| Compound | Space group | Case | Theory | Remark | net magnetization [Bohr magnetons per atom] | measured |
|---|---|---|---|---|---|---|
| (001) monoclinic Co<sub>2</sub>PtNi<sub>2</sub> surface | #12 | 12.1 Å thin film | PBEsol | - | 1.07 | - |
| NiBi2O6 | P42/mnm | (001) surface, 4.9 Å film | PBEsol+SOC | - | 0.23 | - |
| orthorhombic SrMn<sub>2</sub>SiGe | #63 | - | AM05 | - | 0.79 | - |
| L12 Fe3Pt | Pm-3m | (311) surface, 5.5 Å film | r2SCAN | - | 2.44 | - |
| (010) orthorhombic chromic oxide surface | #71 | 5.8 Å thin film | r2SCAN | not the ground state | 1.20 | - |
| (001) cubic neptunium monosulfide surface | #225 | 8.1 Å thin film | LDA | doubtful: the cell isn't fully relaxed | 1.99 | - |
| (001) orthorhombic chromium antimony trisulfide surface | #62 | 6.3 Å thin film | PBEsol | - | 0.60 | - |
| rhombohedral IrCo<sub>2</sub>NiGa<sub>4</sub> | #166 | - | r²SCAN+rVV10 | - | 0.27 | - |
| tetragonal Hf<sub>2</sub>MnAu<sub>9</sub> | #123 | - | LDA | - | 0.37 | - |
| (100)-oriented Pd2ErSi2 surface | I4/mmm | 4.1 Å thick | PBEsol | - | 0.50 | - |
| UIrAl | P-62m | - | PBEsol | - | 0.55 | net moment = 0.32 μB/atom (at a low temperature, by magnetisation measurements, on a single crystal) |
| FeCu2Al4 | R-3m | (0001) surface, 19.7 Å film | r2SCAN | - | 0.16 | - |
| (100) tetragonal FeCo<sub>5</sub>Ni<sub>2</sub> surface | #139 | 6.9 Å thin film | HSE06 | - | 1.82 | - |
| V3PO7 | - | (11-20) film, about 8 Å thick (on the ordered crystal's own axes) | r2SCAN | - | 0.55 | - |
| (10-10) rhombohedral PdNi<sub>3</sub> surface | #166 | 5.9 Å thin film | PBEsol | - | 0.62 | - |
| NiGeO3 | R-3 | - | HSE03 | - | 0.40 | - |